Ga4Al2P3Sb3 [Pm] by PET-OMat-S (machine-learned potential) → θD from elastic constants 314.5 K
trigonal ordered Hf₀.₇₅Ti₀.₂₅S₀.₇₅Se₁.₂₅ [P3m1, no. 156] by LAK (remark: doubtful: it includes the strain energy of another functional's geometry) → enthalpy of formation -1.51 eV/atom
orthorhombic ordered Ga₁.₅Al₀.₅BN₃ [Amm2, no. 38], pressurized to 2 GPa by DFT-LDA (remark: doubtful) → hole effective mass (harmonic mean over directions) 0.605 m_e
monoclinic ordered ThSbSe₀.₅S₀.₅ [P2₁/m, no. 11], pressurized to 3 GPa by r²SCAN → density of states within about 0.4 eV of the Fermi energy 0.505 states/eV per atom
tetragonal CdBi₂O₄ [I4/mmm, no. 139], pressurized to 4 GPa by SevenNet-0 (machine-learned potential) → average volume per atom 14.9 Å3/atom [experiment: CdBi2O4 (I41/amd) at ambient pressure: volume = 17.49 Å³/atom (293 K, diffraction)]
Hf6FeTeS [P-6] by LAK → computed energy gap 0.00 eV
cubic RbCsO [F4̄3m, no. 216], (001) plane strained biaxially by -1% by GGA-PBEsol → ΔE vs. the undeformed cell 1.413 meV per atom, average in-plane stress (tensile positive) -0.744 GPa
NiAs-type TiTe [P6₃/mmc, no. 194] by GGA-PBEsol → density of states within about 0.2 eV of the Fermi energy 0.749 states/eV per atom, average Fermi velocity 2.032 10⁵ m/s
trigonal InScYN₃ [P3̄m1, no. 164], (0001) plane strained biaxially by +3% by GGA-PBE → CBM effective mass 0.33 m_e
Ga2AlP3 [I-4m2] by MACE-MPA-0 (machine-learned potential) → min. optical phonon freq. at Γ (imag. as negative) 91.12 cm^-1
rhombohedral AlYO₃ [R3̄c, no. 167] by GGA-PBEsol → hole effective mass (harmonic mean over directions) 0.906 m_e
orthorhombic TaAlO₄ [Cmc2₁, no. 36], pressurized to 5 GPa by GGA-PBEsol → ρ 6.566 g/cm³, nearest-neighbor distance averaged over all atoms 1.831 Å, mean bond length between the Al site and its 7 nearest neighbours 2.191 Å [experiment: TaAlO4 (alumotantite, Pbcn) at ambient pressure: density = 7.47 g/cm³]
hexagonal CuLiS [P6₃/mmc, no. 194], (0001) plane strained biaxially by +3% by GGA-PBE → computed energy gap 0.59 eV [experiment: CuLiS (phase not stated): optical gap = 2.0 eV (assuming indirect transition, sputtered film, optical transmission and reflection)]
tetragonal TiAl₂SrO₆ [P4/mmm, no. 123] by GGA-PBE → ρ 4.708 g/cm³, nearest-neighbor distance averaged over all atoms 1.977 Å, length of lattice vector a 3.694 Å, length of lattice vector c 7.378 Å, mean bond length between the Ti site and its 12 nearest neighbours 2.495 Å
monoclinic In₂GeSiO₇ [Cm, no. 8], (001) plane strained biaxially by +3.6% by GGA-PBEsol → first-shell In bond distance (max.) 2.313 Å, strain along the (001) plane normal -3.820 %
Ba2SrTi3O9 [Cm], +0.5% biaxial strain in the (001) plane by MACE-MPA-0+D3(BJ) (machine-learned potential) → average volume per atom 12.9 Å3/atom
Fe7Co [P2/m], -3% uniaxial strain along [010] by GGA-PBEsol (remark: doubtful) → ΔE vs. the undeformed cell 7.617 meV per atom
orthorhombic GeTiO₃ [Amm2, no. 38], pressurized to 8 GPa by GGA-PBE → first-shell Ge bond distance (max.) 1.938 Å, relative change in volume ΔV/V0 -7.378 %
Ruddlesden-Popper ZrSr₂O₄, +2.4% equibiaxial strain in (001), other strain components zero by rigid-ion Morse (force field) → ΔE vs. the undeformed cell 17.40 meV per atom, average in-plane stress (tensile positive) 6.811 GPa
trigonal GaCuO₂ [P3m1, no. 156] by r²SCAN → density of states within about 0.2 eV of the Fermi energy 0.328 states/eV per atom, average Fermi velocity 1.772 10⁵ m/s, spin polarization P close to the Fermi level -60.42 %, largest atomic spin magnetic moment 0.191 Bohr magnetons
trigonal In₂AlGa₃N₆ [P31m, no. 157], ε_[11̄00] = -1.5%, uniaxial by GFN1-xTB (tight binding) → average volume per atom 14.0 Å3/atom
monoclinic IrTi₂HfSi₄ [Pm, no. 6], (001) plane strained biaxially by +2.4% by GGA-PBE → density of states within about 0.2 eV of the Fermi energy 0.513 states/eV per atom, ΔE vs. the undeformed cell 11.20 meV per atom, average in-plane stress (tensile positive) 4.955 GPa
Si [Pm-3m] by r²SCAN → ρ 2.893 g/cm³, nearest-neighbor distance averaged over all atoms 2.526 Å, length of lattice vector a 2.526 Å, mean bond length between the Si site and its 6 nearest neighbours 2.526 Å [experiment: Si (phase not stated): density = 2.33 g/cm³ (77 K)]
tetragonal ordered SrZr₀.₅Ti₀.₅O₃ [I4/m, no. 87], ε_[001] = -0.5%, uniaxial by r²SCAN → average transverse strain 0.145 %